Simulation summary

Crystal & Space group & Case & lab value & Theory & Remark & Calculated bandgap [eV] \\
\hline
rhombohedral Y$_{2}$Sc$_{2}$AlN$_{5}$ & R3m & uniaxial strain ε = +2% along [1$\bar{1}$00] & - & DFT-HSE06 & - & 1.10 \\
trigonal Hf$_{2}$NbC$_{3}$ & P$\bar{3}$m1 & uniaxial strain ε = +0.8% along [0001] & - & AM05 & - & 0.00 \\
NiWO4 & P2/c & -0.75% biaxial strain in the (010) plane & NiWO4 (P2/c): optical gap 3.0 eV (from a Tauc plot that assumes an indirect gap, at room temperature, by optical absorption, on a platelet of compacted powder) & PBEsol+DMFT & not the ground state & 3.33 \\
BaSrS2O8 & R-3 & - & - & DFT-PBEsol & - & 5.94 \\